First-principles data

formula	symmetry	case	functional	volume [Å³/atom]	experiment
Ba3SiTe5	I4/mcm, no. 140	-	DFT (r2SCAN)	37.5	-
LaNiO2(O2)	P-1	-	r2SCAN+U	12.9	-
Y6Zr3N8F2	R-3m	-	r2SCAN+rVV10	13.5	-
ScTi3Ni3Pt9	C2/m	-	DFT (r2SCAN)	14.4	-
Sb2Te3	C2/m, no. 12	-	rev-vdW-DF2	33.0	Sb2Te3 (R-3m): volume = 31.97 Å³/atom (302 K, diffraction)
MgNb2O4	Pbcn, no. 60	-	DFT (PBEsol)	11.1	-
LiAlGeSiN4	Pc, no. 7	-	DFT (r2SCAN)	10.2	-
In2Zr6C3S6	P-31m, no. 162	-	DFT (r2SCAN)	19.2	-
BSF	P3c1	-	optB86b-vdW	14.3	-
In2V3Cl8	C2/m, no. 12	-	r2SCAN+rVV10	26.1	-
BiAs	R3	-	r2SCAN+rVV10	30.0	-
LiTiTa2N4	Pnnm	no spin	DFT (r2SCAN)	9.8	-
KY6Si7	Cmcm	-	DFT (r2SCAN)	22.8	-
Cu3WAsSe3	P2, no. 3	no spin	DFT (r2SCAN)	21.9	-
Ba5As3O	I4/mcm, no. 140	-	r2SCAN+rVV10	32.2	-
Zr2N3H2	R-3m	-	r2SCAN+D4	10.4	-
RhAuGa3	P3m1, no. 156	-	DFT (r2SCAN)	16.6	-
3R-CuInO2	-	-	DFT (r2SCAN)	13.7	volume = 13.60 Å³/atom (diffraction)
ReOsB3	Pnnm, no. 58	-	DFT (r2SCAN)	9.6	-
Fe2Al	P-3m1	-	DFT (r2SCAN)	12.3	-
Ti6TaPd9	P4/mmm, no. 123	-	DFT (r2SCAN)	15.6	-
WPtAg	P2/m, no. 10	-	DFT (r2SCAN)	15.9	-
LaZr2N3	P63/mmc, no. 194	-	DFT (r2SCAN)	13.7	-
Mg5Ta4O15	P1	-	DFT (r2SCAN)	11.3	-